compound	space group	system	functional	remark	result	measured
Ca$_{10}$MgCd intermetallic	I4/mmm	-	revTPSS	doubtful: it includes the strain energy of another functional's geometry	energy of mixing from Ca5Mg and Ca5Cd in the P4/mmm structure 2.547 meV/atom	-
Be$_{4}$IrAl intermetallic	F$\bar{4}$3m	-	MS0	-	formation energy -0.61 eV per atom	-
SrCaCuGa intermetallic	R3m	-	r2SCAN	-	density of states within about 0.2 eV of the Fermi level 0.742 states/eV per atom; mean Fermi velocity 3.914 10⁵ m/s; Drude plasma energy (mean over directions) 3.750 eV; Drude plasma energy (in the basal plane) 3.836 eV; Drude plasma energy (along c) 3.572 eV; resistivity times mean free path, ρλ (mean over directions) 18.23 10⁻¹⁶ Ω m²	-
hafnium gallium carbide (Hf$_{2}$GaC)	P6$_{3}$/mmc	-	SevenNet-0 (machine-learned potential)	-	bulk modulus 123 GPa	-
β-CoGa	-	applied [001]–[110] shear of +6.75%	MS2	-	density of states within about 0.2 eV of the Fermi level 0.561 states/eV per atom; mean Fermi velocity 2.373 10⁵ m/s; energy relative to the unstrained cell 21.58 meV/atom; shear stress 8.383 GPa	-
Pb5Si3	Cm	on the lattice of Sn5Si3	MS0	-	density of states within about 0.2 eV of the Fermi level 0.088 states/eV per atom	-
CaCu2AlS4	I-42m	-	HSE06	doubtful: it includes the strain energy of another functional's geometry	formation energy -1.03 eV per atom	-
Hf$_{3}$Zr intermetallic	Pmm2	at the lattice parameters of Sc$_{3}$Zr	r2SCAN	-	electron-phonon coupling constant λ 0.446; electrons' mean free path at 300 K 4.267 nm	-
In4AlP4Sb	R3m	on the lattice of In4AlAs4Sb	r2SCAN	-	theoretical smallest direct gap 0.177 eV	-
molybdenum silicide (Mo$_{2}$Si)	P$\bar{6}$2m	-	r2SCAN	-	density 8.372 g/cm³; mean distance to the nearest neighbour 2.530 Å; lattice constant a 6.892 Å; lattice constant c 3.182 Å; mean distance from the Mo site to its first shell of neighbours 2.699 Å	-
monoclinic InGaAl4N5As	Cm	-	SOGGA11	-	volume 12.9 Å³ per atom	-
GaBrI2	P-1	at 2 GPa	SevenNet-0+D3(BJ) (machine-learned potential)	-	lowest optical phonon at the zone centre (negative if imaginary) 30.39 cm⁻¹	-
MgYScHfO6	R3	-2.4% biaxial strain in the (0001) plane	r2SCAN	-	strain normal to the (0001) plane 1.980 %	-
Li$_{4}$OBr$_{2}$	I4/mmm	-	r2SCAN	-	lowest optical phonon at the zone centre (negative if imaginary) 89.14 cm⁻¹; mean electronic relative permittivity 3.231; long-wavelength refractive index (mean over directions) 1.798; birefringence (extraordinary less ordinary index) 0.001	-
Be$_{2}$Zn$_{3}$Se$_{4}$Te	R3m	(11$\bar{2}$0)-plane biaxial strain: -3%, cell clamped out of plane	SevenNet-0+D3(BJ) (machine-learned potential)	without LO-TO splitting	highest zone-center phonon frequency 550 cm⁻¹	-
KCuGaBO$_{4}$	I$\bar{4}$	-	r2SCAN+D4	doubtful	hole mass (harmonic mean over directions) 8.332 m_e	-
ordered In0.25Ga0.25Al0.5N	C2/m	at 4 GPa	PBEsol	-	volume 9.5 Å³ per atom	-
L21 MnFe$_{2}$Si	-	(110)-plane biaxial strain: +1.6%, cell clamped out of plane	HSE06	-	net magnetic moment 2.27 μB per atom	unstrained MnFe2Si (Fm-3m): saturation moment per atom = 0.55 μB (polycrystal, 3 K, vibrating sample magnetometry)
CaMg2Se3	P-3m1	-	MACE-MPA-0+D3(BJ) (machine-learned potential)	-	elastic constant C44 45.55 GPa; Poisson's ratio (Hill average) 0.227; longitudinal speed of sound in a polycrystal 5.335 km/s; transverse speed of sound in a polycrystal 3.172 km/s; elastic Debye temperature 375.3 K	-
scandium vanadium nitride (ScV$_{2}$N$_{2}$)	Immm	-	PBEsol+DMFT	-	largest lasting moment of a d shell in the paramagnet 0.178 μB; largest instantaneous moment of a d shell 1.781 μB; mass enhancement of the quasiparticles 1.252	-
molybdenum palladium nickel germanide (MoPdNi$_{2}$Ge$_{2}$)	P4mm	-	SevenNet-l3i5 (machine-learned potential)	without LO-TO splitting	highest zone-center phonon frequency 278 cm⁻¹	-
ZnCN2	R-3m	-	DD-RSH-CAM	-	theoretical band gap 4.61 eV	ZnCN2 (I-42d): band gap = 4.32 eV (indirect gap)
Au$_{7}$Cu intermetallic	Fm$\bar{3}$m	-	EAM (force field)	-	bulk modulus 165 GPa	-
lead silicide (PbSi$_{3}$)	P3m1	-	PBEsol	-	lowest optical phonon at the zone centre (negative if imaginary) 51.72 cm⁻¹	-